* C₃Hf₃N₃Sc₂Zr (No. 156): r2SCAN meta-GGA net magnetic moment μ 0.00 Bohr magnetons per atom
* Gd₂Mo₃O₁₂ (No. 32): r2SCAN meta-GGA volume 17.1 Å³/atom; vs observed: volume = 17.03 Å³/atom (diffraction)
* Al₅Mo₇N₁₄(401) slab (No. 63): DFT (PBEsol) γ_surf 2.88 J/m^2
* Rh3Ga4 (P4/mmm), (101) surface: r2SCAN+rVV10 E_vac − E_F 4.65 eV
* CaOSc₂ (No. 129): r2SCAN meta-GGA largest atom-resolved magnetic moment 0.64 Bohr magnetons, μ_0M_s 0.00 T, magnitude of the spin polarization at the Fermi level 0.00 %, energy of the lowest non-ferromagnetic order relative to the ferromagnetic state -26.5 meV per magnetic atom
* Ga₂N₃Ti₄ (No. 166): r2SCAN meta-GGA net magnetic moment μ 0.00 Bohr magnetons per atom
* Cu₆DyNaO₈ (No. 200): r2SCANh volume 10.5 Å³/atom
* AlCo₃Fe₇Mn (No. 25): r2SCAN meta-GGA largest atom-resolved magnetic moment 3.35 Bohr magnetons, μ_0M_s 0.00 T, magnitude of the spin polarization at the Fermi level 0.00 %, energy of the lowest non-ferromagnetic order relative to the ferromagnetic state -10 meV per magnetic atom
* BaILiMg₃Te₄ (No. 198): r2SCAN+rVV10 net magnetic moment μ 0.00 Bohr magnetons per atom
* O₆Ta₂V(105) slab (No. 141): r2SCAN meta-GGA γ_surf 1.11 J/m^2
* CsRb3V4F12 (P63/mmc): HSE06 hybrid DFT largest atom-resolved magnetic moment 2.25 Bohr magnetons, μ_0M_s 0.00 T, energy of the lowest non-ferromagnetic order relative to the ferromagnetic state -96 meV per magnetic atom
* YTaN2 (P63/mmc): r2SCAN meta-GGA compression modulus 260 GPa